According to DFT (LDA), N3NbV2 in P-6m2 has a theoretical VBM–CBM gap of 0.00 eV.

Experimentally, InSe (P-6m2) has a band gap of 1.31 eV (4 K, near-band-edge photoluminescence peak). At the PBE+D3(BJ) level, ε-indium monoselenide shows a theoretical VBM–CBM gap of 0.33 eV.

According to HSE06@PBE, NbO5Ta in P21/m (remark: doubtful: the step to a band edge, which was taken from another method's bands, may not hold here) has a theoretical VBM–CBM gap of 4.01 eV.

At the DFT (LDA) level, TiVC2 in P4/mmm shows a theoretical VBM–CBM gap of 0.00 eV.